DFT results

When monoclinic ordered SiS$_{0.5}$Se$_{1.5}$ (space group C2, no. 5) is calculated with HSE06@PBE, the calculated smallest valence-to-conduction band gap at the same k-point is 3.390 eV.
When monoclinic SrSn$_3$O$_4$ (space group Cm, no. 8) is calculated with DFT (LDA), the calculated smallest valence-to-conduction band gap at the same k-point is 0.880 eV.
We ran HSE06@PBE on tetragonal Ga$_4$Al$_2$P$_3$As$_3$ (space group P$\bar{4}$m2, no. 115) and found that its calculated smallest valence-to-conduction band gap at the same k-point is 1.939 eV.
In the lab, unstrained ZrO2 (monoclinic, P21/c) shows a smallest direct gap of 5.3 eV (electron energy loss spectroscopy). We ran GW (G₀W₀@PBE) on anatase-type ZrO$_2$ (+1% uniaxial deformation along [001]) and found that its calculated smallest valence-to-conduction band gap at the same k-point is 5.929 eV.
We ran HSE06@PBE on trigonal In$_2$YAlN$_4$ (space group P3m1, no. 156) and found that its calculated smallest valence-to-conduction band gap at the same k-point is 1.780 eV.
When monoclinic ordered Ga$_{0.5}$Al$_{0.5}$N (space group P2/m, no. 10) is calculated with DFT-PBEsol, the calculated smallest valence-to-conduction band gap at the same k-point is 2.411 eV.
We ran HSE06@PBE on tetragonal CdSnO$_2$ (space group P4mm, no. 99) (fixed MgSnO$_2$ cell) and found that its calculated smallest valence-to-conduction band gap at the same k-point is 1.542 eV.
We ran DFT-PBE on Ca2BiTaO6 (space group Pmm2) and found that its calculated smallest valence-to-conduction band gap at the same k-point is 1.931 eV.
As measured, unstrained SrS (NaCl structure, Fm-3m) has a smallest direct gap of 4.83 eV (2 K, at X). We ran PBE+D3 on cubic SrS (space group Fm$\bar{3}$m, no. 225) (fixed SrSe cell) and found that its calculated smallest valence-to-conduction band gap at the same k-point is 3.115 eV.
We ran DFT-PBEsol on hexagonal La$_2$O$_2$S (-2.4% uniaxial deformation along [0001]) and found that its calculated smallest valence-to-conduction band gap at the same k-point is 3.332 eV.
When unstrained GaN (2H, P63mc) is measured, the band gap is 3.39 eV (300 K). When alpha-GaN (+2% (0001) biaxial strain, out-of-plane dimension fixed) is calculated with HSE06+D3(BJ), the calculated smallest valence-to-conduction band gap at the same k-point is 2.659 eV.
We ran HSE06@PBE on trigonal HfPtS$_2$Se$_2$ (space group P$\bar{3}$m1, no. 164) and found that its calculated smallest valence-to-conduction band gap at the same k-point is 1.798 eV.
When tetragonal LaSiGeTaO$_8$ (space group I$\bar{4}$m2, no. 119) is calculated with DFT-HSE06, the calculated smallest valence-to-conduction band gap at the same k-point is 4.728 eV.
We ran DFT (LDA) on InAlO3 (space group R3c) (+0.75% uniaxial strain along [1-100]) and found that its calculated smallest valence-to-conduction band gap at the same k-point is 2.373 eV.
We ran DFT-HSE06 on tetragonal Ba$_2$TiZrO$_6$ (space group P4/mmm, no. 123) and found that its calculated smallest valence-to-conduction band gap at the same k-point is 3.458 eV.
When orthorhombic Hf$_3$GeO$_8$ (space group Cmmm, no. 65) is calculated with DFT-PBEsol, the calculated smallest valence-to-conduction band gap at the same k-point is 2.459 eV.
Experiment gives unstrained TiO2 (rutile, P42/mnm) a smallest direct gap of 3.2 eV. We ran DFT-PBEsol on rutile TiO$_2$ (space group P4$_2$/mnm, no. 136) ((001) in-plane biaxial strain of +0.5%) and found that its calculated smallest valence-to-conduction band gap at the same k-point is 1.871 eV.
We ran HSEsol on monoclinic YScGa$_2$N$_4$ (space group Cm, no. 8) and found that its calculated smallest valence-to-conduction band gap at the same k-point is 2.343 eV.
When CsInCl4 (space group P42/nmc) (-1.5% biaxial strain in the (001) plane) is calculated with HSE06@PBE, the calculated smallest valence-to-conduction band gap at the same k-point is 5.205 eV.
We ran HSEsol on trigonal TiSn$_2$S$_5$Se (space group P3m1, no. 156) (+2.25% uniaxial deformation along [0001]) (remark: doubtful: the step to a band edge, which was taken from another method's bands, may not hold here) and found that its calculated smallest valence-to-conduction band gap at the same k-point is 0.875 eV.
Experimentally, HfO2 (phase not stated) has a smallest direct gap of 5.9 eV. We ran RPBE on cubic HfO$_2$ (space group Pa$\bar{3}$, no. 205) and found that its calculated smallest valence-to-conduction band gap at the same k-point is 4.314 eV.
We ran DFT-r2SCAN on hexagonal La$_2$HfN$_2$Se$_2$ (space group P$\bar{6}$m2, no. 187) (fixed La$_2$HfN$_2$S$_2$ cell) (remark: doubtful: the gap is so narrow that the bands may be crossed or inverted) and found that its calculated smallest valence-to-conduction band gap at the same k-point is 0.136 eV.
When rhombohedral CaCdF$_4$ (space group R$\bar{3}$m, no. 166) is calculated with DFT (LDA), the calculated smallest valence-to-conduction band gap at the same k-point is 4.270 eV.
We ran r2SCAN+D3(BJ) on orthorhombic GaB$_3$N$_2$P$_2$ (space group Imm2, no. 44) ((010) in-plane biaxial strain of +1.6%) and found that its calculated smallest valence-to-conduction band gap at the same k-point is 1.916 eV.